At the GGA-PBEsol level, triclinic AlPS3Se (No. 1) (+1.6% equibiaxial strain in (001)) shows an atomic volume of 23 Å³/atom.

At the HSE level, tetragonal Cs2SbOCl5 (No. 107) shows an atomic volume of 32 Å³/atom.

At the GGA-PBEsol level, rhombohedral Ca3La2 (No. 166) shows an atomic volume of 38 Å³/atom.

According to TM, ScLaSi2 (Amm2) has an atomic volume of 22 Å³/atom.

At the PET-OMat-S (machine-learned potential) level, cubic VMnAl2 (No. 216) (ε_[110] = -1%, uniaxial) shows an atomic volume of 13 Å³/atom.

At the PET-MAD-S 1.6+D3(BJ) (machine-learned potential) level, hexagonal LaFBr2 (No. 194) (ε_[11-20] = -0.75%, uniaxial) shows an atomic volume of 27 Å³/atom.

According to MACE-MPA-0 (machine-learned potential), cubic Mg4Se3O (No. 215) has an atomic volume of 22 Å³/atom.

At the GGA-PBEsol level, orthorhombic ScAu4In (No. 65) shows an atomic volume of 18 Å³/atom.

According to r²SCAN, BeZn3Te4 (P-4m2) (+2.4% biaxial strain in the (100) plane) has an atomic volume of 28 Å³/atom.

At the GGA-PBEsol level, hexagonal YSH (No. 194) (-1% equibiaxial strain in (11-20)) shows an atomic volume of 14 Å³/atom.

At the MACE-MPA-0 (machine-learned potential) level, tetragonal MgSc2Cu (No. 123) shows an atomic volume of 20 Å³/atom.

According to r²SCAN, orthorhombic ScPdIn (No. 63) has an atomic volume of 19 Å³/atom.

According to MS0, orthorhombic Mg5Se3Te2 (No. 44) has an atomic volume of 29 Å³/atom.

At the r2SCAN+rVV10 level, tetragonal Ni3Ga2Al (No. 123) shows an atomic volume of 12 Å³/atom.

At the HSE level, orthorhombic Sr2Au2ZnSi5 (No. 38) shows an atomic volume of 20 Å³/atom.

According to MACE-MPA-0 (machine-learned potential), Hf2GaO (R3m) (remark: doubtful: it relaxed to a cell whose proportions differ from the given one's by over 8%) has an atomic volume of 16 Å³/atom.

Measurements on HgTe (F-43m) find a volume of 33.85 Å³/atom (diffraction). According to rVV10, HgTe (Pnma) has an atomic volume of 34 Å³/atom.

At the BEEF-vdW level, cubic MgZrPd2 (No. 225) shows an atomic volume of 18 Å³/atom.

At the r2SCAN+D3(BJ) level, trigonal Mg2Al2Se5 (No. 164) shows an atomic volume of 23 Å³/atom.

According to GGA-PBEsol, orthorhombic YMnNiGe2 (No. 22) has an atomic volume of 16 Å³/atom.

According to GGA-PBEsol, MgPbSeS (I41md) has an atomic volume of 23 Å³/atom.

According to SevenNet-l3i5 (machine-learned potential), hexagonal NbNi6Al (No. 187) has an atomic volume of 12 Å³/atom.

At the HSE level, tetragonal WRu2Ni (No. 123) shows an atomic volume of 13 Å³/atom.

At the HSEsol level, tetragonal Ta2MoGa (No. 123) shows an atomic volume of 16 Å³/atom.

At the r²SCAN level, monoclinic Cs4AuCuAs2 (No. 12) shows an atomic volume of 36 Å³/atom.

As measured, unstrained AlN (P63mc) has a volume of 10.43 Å³/atom (diffraction). According to SCAN, cubic AlN (No. 216) (+1% equibiaxial strain in (001)) has an atomic volume of 10 Å³/atom.

According to r2SCAN+rVV10, rhombohedral Ag2ZrCl6 (No. 148) has an atomic volume of 24 Å³/atom.

According to HSE, HfTaGaC (P-3m1) (+0.5% biaxial strain in the (11-20) plane) has an atomic volume of 15 Å³/atom.

According to PET-OMat-S (machine-learned potential), MgHfN2 (I41/amd) (+3.6% uniaxial strain along [100]) has an atomic volume of 11 Å³/atom.

At the PET-OMat-S+D3(BJ) (machine-learned potential) level, rhombohedral GaAl3AsSb3 (No. 160) (ε_[1-100] = +3%, uniaxial) shows an atomic volume of 28 Å³/atom.

According to r²SCAN, Ga5P4As (I-4m2) has an atomic volume of 21 Å³/atom.

Experimentally, Tl3TaS4 (I-43m) has a volume of 28.20 Å³/atom (diffraction). At the HSE level, cubic Tl3TaS4 (No. 217) shows an atomic volume of 30 Å³/atom.